| Compound | Symmetry | Case | observed | Functional | Remark | Result |
|---|---|---|---|---|---|---|
| 4H-ZnS | P63mc | - | band gap 3.85 eV (4H) | mBEEF | - | calculated minimum vertical band gap 3.132 eV |
| Pb₂TeBr₂ | R3̄m, rhombohedral | on the lattice of Pb2SeBr2 | - | rVV10 | without LO-TO splitting | highest phonon wavenumber at q = 0 (without LO–TO splitting) 143 cm-1 |
| Mg₃TeS₂ | Cmc2₁, orthorhombic | - | - | r2SCAN meta-GGA | - | average nearest-neighbor distance around S (CN = 4) 2.460 Å |
| LaAg₅ | F4̄3m, cubic | - | - | vdW-DF | - | DOS within ~0.2 eV of EF 0.623 states/eV per atom |
| VPt₂Ni₂ | C2/m, monoclinic | - | - | r2SCAN+rVV10 | - | calculated band-gap energy 0.00 eV |
| Zn₃Al₂Te₆ | R3, rhombohedral | - | - | HSE06 hybrid DFT | - | calculated band-gap energy 2.45 eV |
| Zr₂NiIn | P4/mmm, tetragonal | - | - | r2SCAN meta-GGA | - | ΔHf -0.35 eV/atom |
| Sb2S3 | Fdd2 | - | Sb2S3 (Pnma): volume 24.38 Å³/atom (293 K, diffraction) | TPSS | - | atomic volume 30.3 Å^3/atom |